First-principles data

[PET-MAD-S 1.6 (machine-learned potential)] In2B4As3Sb3 (P3m1): single-crystal elastic constant C44 = 35.23 GPa, Poisson's ratio from the Hill-averaged bulk and shear moduli = 0.259, empirical-model Hv = 7.063 GPa, longitudinal sound speed in the polycrystalline material = 4.959 km s⁻¹, polycrystalline transverse sound velocity = 2.828 km s⁻¹, Θ_D (elastic) = 342.4 K
[DFT-r2SCAN] B4 Nb3 (Immm, #71): longest center-to-vertex distance in the Nb coordination polyhedron = 2.575 Å
[DFT-PBEsol] Cu3 Ti1 (P4/mmm, #123): incompressibility = 150 GPa
[revPBE0] ordered Hg₀.₂₅Zn₀.₇₅S₀.₂₅Te₀.₇₅ (P3m1, #156): atomic volume = 28.7 Å^3/atom
[SevenNet-0+D3(BJ) (machine-learned potential)] C1 F1 Sr1 (C2/m, #12): lowest zone-center optical phonon frequency (negative if imaginary) = 60.13 cm-1
[optB88-vdW] Br2 Ge1 I1 (C2/m, #12): lowest zone-center optical phonon frequency (negative if imaginary) = 17.36 cm-1
[TM] Cs2 O5 S1 Se1 (P1, #1): electron effective mass = 2.91 m0
[r2SCAN+rVV10] CaGeSeO6 (P312) (remark: doubtful): hole eff. mass (directional harmonic avg.) = 5.473 m0
[DFT-PBEsol] Cd1 Mg1 O4 V1 (Cm, #8): atomic volume = 12.2 Å^3/atom
[DFT-HSE06] scheelite ScVO₄, +1.5% equibiaxial strain in (001), other strain components zero: calculated smallest direct gap = 4.085 eV, strain-induced change in total energy = 6.332 meV per atom, average in-plane stress (σ_xx + σ_yy)/2 (tensile > 0) = 6.256 GPa; vs expt.: unstrained ScVO4 (I41/amd): optical gap = 3.49 eV (77 K, lowest band of the luminescence excitation spectrum)
[r2SCAN+D3(BJ)] 4H-SnS₂, (0001) biaxial strain, ε = -1%: lowest zone-center optical phonon frequency (negative if imaginary) = 25.93 cm-1, κ_l,avg (300 K) = 12.00 W/m·K, κ_L perpendicular to c at 300 K = 17.20 W/m·K, κ_L along the c axis at 300 K = 1.604 W/m·K, average κ_L at 300 K (isotopically pure) = 12.33 W/m·K; vs expt.: SnS2 (P-3m1): thermal conductivity = 3.45 W/(m K) (nanostructure, 16 nm, in the basal plane, 295 K, microfabricated thermoelectric measurement platform)
[DFT-r2SCAN] Ge1 Li2 S2 Se2 Sr1 (C2, #5): hole eff. mass (directional harmonic avg.) = 0.760 m0
[HISS] Pt2 Rh1 Sc1 (P4/mmm, #123): calculated band gap = 0.00 eV
[DFT (LDA)] H1 I1 S1 Tl2 (P4mm, #99) (remark: without LO-TO splitting): ω_max(Γ) = 2484 cm-1
[r2SCANh] Cd1 O1 (R3m, #160): atomic volume = 16.2 Å^3/atom; vs expt.: Cd1 O1 (Fm-3m): volume = 12.95 Å³/atom (diffraction)
[DFT-PBEsol] Pd1 Pt1 Sr1 Zn1 (R3m, #160): formation energy = -0.59 eV atom⁻¹